According to r²SCAN, Ca₂TeO₅ (C2/c) has a modulus of rigidity of 64 GPa and an E-modulus of 164 GPa.
According to r²SCAN, ordered In₀.₇₅Al₀.₂₅P (P4̄3m) has a ρ of 4.23 g/cm3, an energy above the convex hull of competing phases of 9 meV/atom and a crystal binding energy relative to isolated atoms of 3.50 eV/atom.
At the r²SCAN level, Zr₂NiP (P2₁/m) shows a modulus of rigidity of 91 GPa and an E-modulus of 230 GPa.
According to r²SCAN, stannite-type CuZn₂InS₄ has a modulus of rigidity of 31 GPa and an E-modulus of 83 GPa.
At the r²SCAN level, SrGd2O4 (Pnma) shows a net spin moment of 0.00 Bohr magnetons per atom.
According to HSE06, 4H-BaMnO₃ has a calculated Eg^dir of 3.48 eV, a calculated band gap with SOC of 3.48 eV, a ρ of 6.34 g/cm3 and an energy above the convex hull of competing phases of 23 meV/atom. Measurements on BaMnO3 (β, hexagonal, P63/mmc) find a density of 6.11 g/cm³ (X-ray density).
At the HSE06 level, CaSbO2Cl (P21/m) shows a calculated Eg^dir of 4.90 eV.
According to PBEsol+DMFT at 600 K, trirutile Ta₂VO₆ has a fraction of states at the poorer edge of the gap from a single magnetic species in dynamical mean-field theory of 7 %.
At the r²SCAN level, the (010) face of Mg₂ZnSeS₂ (Cmc2₁) shows a surface energy γ of 0.54 J m-2.
According to r²SCAN, the (201) face of V₂RuB₂ (P4/mbm) has a vacuum work function of 4.83 eV.
According to r²SCAN, with HSE06's ε∞, Mg₂Cr₃O₈ (P6₃mc) has a largest g33 over all crystal orientations of 46.2 mV m/N, a largest squared coupling factor of the longitudinal thickness mode of 1.1 %, a max. thickness-shear k² of 1.6 % and a largest ratio of the squared effective piezoelectric coefficient e31,f to the absolute permittivity of 3.0 GPa.
At the r²SCAN level, Mg₃MnTe₄ (Pmn2₁) shows a maximum local magnetic moment of 4.43 μ_B, a μ_0M_s of 0.00 T and a ferromagnetic stabilization energy relative to the lowest competing magnetic order of -1 meV per magnetic atom.
At the r²SCAN level, YInO3 (P63cm) shows a net spin moment of 0.00 Bohr magnetons per atom.
According to r²SCAN, SrGa₂O₄ (C2) has a cell volume per atom of 14.6 Å^3/atom. Measurements on SrGa2O4 (P21/c) find a volume of 14.42 Å³/atom (diffraction).
At the r²SCAN level, HfVO₄ (P2/c) shows a modulus of rigidity of 103 GPa and an E-modulus of 271 GPa.
According to HSE06+D3, BaCu₂Te₂ (Pnma) has a cell volume per atom of 24.4 Å^3/atom.
According to vdW-DF-cx, ordered Sb₂Te₁.₅Se₁.₅ (Cm) has a cell volume per atom of 29.2 Å^3/atom.
At the r²SCAN level, TiFeNi₁₄ (P4/mmm) shows a cell volume per atom of 10.8 Å^3/atom.
At the r²SCAN level, the (110) face of TaZn₃ (Pm3̄m) shows a vacuum work function of 4.20 eV.
According to r²SCAN, Rb3AsS4 (I-43m) has a cell volume per atom of 31.9 Å^3/atom.
According to r²SCAN, Zr₆Cu₇Zn₁₆ (Fm3̄m) has a ρ of 7.85 g/cm3, an energy above the convex hull of competing phases of -7 meV/atom, a crystal binding energy relative to isolated atoms of 3.21 eV/atom and a N(EF) of 0.43 per eV per atom.
According to r²SCAN+DMFT at 600 K with a fixed double counting, TiFe₆Ge₆ (P6/mmm) has a magnetic-ion PDOS normalized to the total DOS at the poorer DMFT gap edge (0 when the gap is absent or determined by a wide band) of 0.00 % and a DMFT average long-lived local moment per Fe atom of 1.12 μ_B.
At the HSE06 level, ZnBeSi₂N₄ (I4̄) shows a B (HSE06) of 226 GPa, a modulus of rigidity from HSE06 of 151 GPa and a modulus of elasticity (HSE06) of 370 GPa.
At the r²SCAN level, the (211) surface of La3Au3Bi4 (I-43d) shows a surface energy γ of 0.83 J m-2.
At the r²SCAN+rVV10 level, Na₃AlTe₃ (P2₁/c) shows a ρ of 3.72 g/cm3, an energy above the convex hull of competing phases of -20 meV/atom and a crystal binding energy relative to isolated atoms of 3.05 eV/atom.
At the r²SCAN level, Ce₂PbH₂ (I4/mmm) shows a K0 of 54 GPa.
According to HSE06, SrLaZnRuO₆ (Pc) has a calculated bandgap of 2.76 eV.
At the HSE06 level, Cu₄ZrSe₄ (P2/m) shows a calculated Eg^dir of 0.59 eV and a calculated band gap with SOC of 0.34 eV.
According to PBEsol, BaAl4 (I4/mmm) has a ρ of 3.55 g/cm3, an energy above the convex hull of competing phases of -90 meV/atom and a N(EF) of 0.26 per eV per atom. Measurements on BaAl4 (I4/mmm) find a density of 3.54 g/cm³ (X-ray density).
At the diffusion Monte Carlo on cohesion (with LDA's fixed nodes) level, β-CaSiO₃ (P1̄) shows a DMC cohesive energy of 6.31 eV/atom.
According to PBEsol, TiBe (Pm3̄m) has a K0 of 132 GPa.
At the r²SCAN level, the (11̄1) face of ZrWO₄ (P1̄) shows an E_vac − E_VBM of 4.59 eV.